Computed values

DFT (PBE) predicts that Ge2NPO [No. 9] (ε_biax = +2.4% in the (001) plane) has a calculated VBM–CBM gap of 2.14 eV.
PET-MAD-S 1.6 (machine-learned potential) gives HfSiC2 [No. 156] (ε_biax = +1.5% in the (0001) plane) an E_strained − E_unstrained of 6.825 meV/atom and an average in-plane stress (σxx + σyy)/2 (tensile > 0) of 5.317 GPa.
MACE-MPA-0 (machine-learned potential) predicts that Sn6As3I2Cl [No. 12] (P = 0.5 GPa) has an atomic volume of 29.9 Å3/atom.
PW91 gives a free-standing 2D crystal of VPtS2Se2 (with the lattice vectors of VSnS2Se2) a vacuum work function of 5.69 eV.
DFT (PBEsol) gives Hg2Cd5S6Te [No. 160] an E_f of -0.44 eV atom⁻¹.
DFT (PBE) predicts that Mg4CdSnO6 [P-3m1] has an atomic volume of 11.7 Å3/atom.
r2SCAN meta-GGA predicts that Pb2ZrSnO6 [No. 123] (P = 8 GPa) has an atomic volume of 13.4 Å3/atom.
MACE-MPA-0 (machine-learned potential) predicts that Zr2NbCN2 [Cm] (Cm order with 67% unlike pairs) has an atomic volume of 12.9 Å3/atom.
r2SCAN meta-GGA predicts that Mg2MnTa2O8 [No. 15] has a net spin moment of 0.00 μB per atom.
r2SCAN meta-GGA gives Ge5S2Se3 [No. 12] (P = 1 GPa) an atomic volume of 20.8 Å3/atom.
DFT (PBE) predicts that Na2PtC2 [P-3m1] has an electron band mass of 0.14 mₑ.
DFT (PBE) predicts that TiNbN2 [P4/mmm] (+1% uniaxial strain along [110]) has an average strain perpendicular to the loading direction of -0.150 %.
HSE06@PBE predicts that Ba2InNbO6 [No. 123] (ε_biax = +3% in the (001) plane) has a calculated minimum direct band gap of 3.292 eV.
DFT (PBEsol) predicts that ZnTe [No. 216] has a ν_VRH of 0.294, a polycrystalline P-wave velocity of 3.812 km/s, a transverse acoustic velocity vT in polycrystalline form of 2.058 km/s and a θD from elastic constants of 226.0 K. In experiments on it, the Poisson's ratio is 0.3 (isotropic average of measured elastic constants), the longitudinal speed of sound is 3.8 km/s (298 K) and the Debye temperature is 220 K.
rigid-ion Morse (force field) gives Mg2Ge3O8 [No. 186] a min. optical phonon freq. at Γ (imag. as negative) of 71.69 cm-1.
HSE06@PBE gives zinc-blende ZnS [F-43m] (-0.8% uniaxial strain along [110]) a calculated VBM–CBM gap of 3.12 eV. Measurements on unstrained ZnS (β, F-43m) find a band gap of 3.6 eV (0 K).